Simulation summary

Q: What does PET-OMat-S (machine-learned potential) give for Zn3CdS2Se2 in Fmm2?
A: The isotropic shear modulus μ (Hill approximation) is 26.19 GPa, the polycrystalline Young's modulus (Hill) is 68.33 GPa, the maximum zone-centre phonon frequency ω_max of the modelled cell is 291.2 cm^-1 and the energy relative to the composition-weighted average of Cd2SSe and Zn2SSe in their P-4m2 forms is 8.399 meV atom⁻¹.

Q: What does LDA give for a neutral oxygen monovacancy (site 5 of 5) in silicon dioxide in C2 (supercell of 24 atoms)?
A: The computed maximum bandgap in the neighbourhood of the Fermi energy is 5.059 eV and the computed electronic gap between occupied and empty levels is 5.059 eV.
Experiment gives undoped SiO2 (amorphous, fused silica) a band gap of 9.0 eV (298 K).

Q: What does MACE-MPA-0 (machine-learned potential) give for tetragonal barium plumbate?
A: The volume per atom is 16 Å³/atom.
Experiment gives BaPbO3 (C2/m) a volume of 15.47 Å³/atom (diffraction).

Task: estimate the LDA result for the (0001) surface of hcp Ru in P63/mmc (6.4 Å film).
Answer: surface energy per unit area 3.1 J/m^2

Task: estimate the PBEsol result for CoFe in Cmmm.
Answer: volume per atom 11 Å³/atom
In experiments on CoFe (Pm-3m), the volume is 11.66 Å³/atom (diffraction).

Q: What does LDA give for a selenium atom occupying a phosphorus lattice site in In4As3P in P-43m (on 1 of 4 sublattice sites)?
A: The computed electronic gap between occupied and empty levels is 0.000 eV.

Q: What does PBE give for the (10-10) surface of Pd-Au-Sn compound PdAuSn2 in P-3m1 (11.0-Å-thick slab)?
A: The density of electronic states g(E) within roughly 0.2 eV on either side of the Fermi level is 0.524 states/eV per atom.

Q: What does r2SCAN give for a nanosheet of Pb2SSe (remark: doubtful)?
A: The E_vac − E_CBM is 2.7 eV.

Q: What does r²SCAN+D3(BJ)-ATM give for Pt3Se4S2 in R3 (remark: doubtful: it relaxed to a cell whose proportions differ from the given one's by over 8%)?
A: The volume per atom is 21 Å³/atom.

Task: estimate the rigid-ion Morse (force field) result for Mg5ZnSi2O10 in C2/m.
Answer: volume per atom 11 Å³/atom

Task: estimate the PBE result for the (1 0 0) surface of Ca-Au compound Ca3Au in Pnma (7.8-Å-thick slab).
Answer: WF 1.3 eV

Task: estimate the PBE result for a tantalum atom occupying a molybdenum lattice site in Nb-Mo-Al compound NbMoAl10 in R-3 (on 1 of 4 sublattice sites).
Answer: lattice parameter a 5.011 Å, c-axis lattice parameter 26.54 Å, avg. dopant–NN distance (12 neighbors) 2.833 Å and relative variation of the volume per atom 0.727 %